First-principles data

vdW-DF3-opt2 run on rock-salt InSb (Fm-3m), at 1 GPa finished: volume = 28.0 Å³/atom; vs expt.: InSb (F-43m) at ambient pressure: volume = 33.98 Å³/atom (diffraction)
PBEsol run on HfRu6Sn (P4/mmm) finished: volume = 14.9 Å³/atom
DD-r2SCANH run on RbCrS2O8 (P-3) finished: largest spin moment on one atom = 2.882 μB
PBEsol run on CdMoF6 (R-3) finished: energy of formation = -2.30 eV/atom
PBEsol run on Y3MnAl3Si2 (P-62m) finished: density of states within about 0.2 eV of the Fermi level = 0.569 states/eV per atom, spin polarisation near the Fermi level = -54.10 %, largest spin moment on one atom = 2.114 μB
rev-vdW-DF2 run on ZrMo2S8 (P-3m1) finished: computed band gap = 0.55 eV
HSE03 run on Ca6In2O (Fm-3m), under biaxial strain of +2% in the (110) plane finished: density of states within about 0.2 eV of the Fermi level = 0.917 states/eV per atom, energy relative to the unstrained cell = 5.208 meV/atom, mean in-plane stress, positive in tension = 1.456 GPa
HSEsol run on Pd2NiSb4 (R-3m) finished: computed band gap = 0.00 eV
HSE06 run on Si2CGe (C2/m) (remark: doubtful: a label or description may not fit the structure that was computed) finished: density of states within about 0.2 eV of the Fermi level = 0.187 states/eV per atom
HSE12s run on Ca4Pt4Si3Ge (R3) finished: volume = 21.6 Å³/atom
PBEsol+U run on Cu4P2O9 (Pnma) finished: computed band gap = 1.22 eV
PBEsol run on Sc2AlSb (Cmcm) finished: lowest optical phonon at the zone centre (negative if imaginary) = 42.64 cm⁻¹